Computed values

r²SCAN run on triclinic AlAsSSe3 [#1], +0.8% uniaxial deformation along [010] finished: total energy per atom referenced to zero strain = 0.095 meV per atom, uniaxial stress (tension positive) = 0.145 GPa
AM05 run on rhombohedral Cs3K2AgSb2 [#166], (10-10) biaxial strain, ε = -2.4% finished: conduction-band effective mass = 0.18 mₑ
MACE-MPA-0 (machine-learned potential) run on Mg2CdCo4O7 [R3m] (remark: without LO-TO splitting) finished: highest Γ-point phonon frequency = 549 cm-1
r²SCAN run on Pb4Ge3Sn [Cmm2] finished: longest Sn–neighbour distance in the first coordination sphere = 2.898 Å
PET-OMAD-S (machine-learned potential) run on Sn4Si7C [Pm] (remark: without LO-TO splitting) finished: highest Γ-point phonon frequency = 681 cm-1
DD-r2SCANH run on Ta2O5 [C2/m], +1.2% uniaxial strain along [100] finished: calculated VBM–CBM gap = 5.8 eV; vs observed: unstrained Ta2O5 (phase not stated): band gap 4.0 eV (approximate)
evGW0@r2SCAN run on monoclinic Rb2TeBr2Cl2I2 [#12], -4.5% uniaxial deformation along [010] finished: calculated Eg^dir = 3.800 eV
LDA run on tetragonal BaAgGa3 [#107] finished: density of states N(E) averaged over approximately EF ± 0.2 eV = 0.432 states/eV per atom
LDA run on Mo5W4Al [P4/mmm], on the lattice of Ta5W4Al finished: density of states N(E) averaged over approximately EF ± 0.2 eV = 0.807 states/eV per atom
r²SCAN run on monoclinic Y6ScInN8 [#10] finished: calculated VBM–CBM gap = 0.9 eV
r2SCAN+D3(BJ) run on monoclinic La6SiC2I6 [#12], same cell size and shape as Y6SiC2I6 finished: nearest-neighbor distance averaged over all atoms = 2.874 Å, ⟨dNN⟩ (La site, 7-fold coordination) = 3.073 Å
PBEsol run on Ti2CuAl [P21/m], +2.4% uniaxial strain along [100] finished: density of states N(E) averaged over approximately EF ± 0.2 eV = 0.750 states/eV per atom, total energy per atom referenced to zero strain = 2.714 meV per atom, uniaxial stress (tension positive) = 2.708 GPa
rVV10 run on C25H20BrNO3 [P1] finished: V/N = 10 Å³/atom; vs observed: volume 10.47 Å³/atom (123 K, diffraction)
AM05 run on Au2GeSe3 [Imm2] finished: formation enthalpy = 0.1 eV atom⁻¹
r²SCAN run on tetragonal In8P2As4BiSb [#121] finished: ρ = 5.630 g/cc, nearest-neighbor distance averaged over all atoms = 2.656 Å, lattice constant a = 6.192 Å, lattice parameter c = 24.79 Å, ⟨dNN⟩ (In site, 4-fold coordination) = 2.684 Å
MGGAC run on monoclinic C12F8N4O2 [#12] finished: calculated Eg^dir = 1.565 eV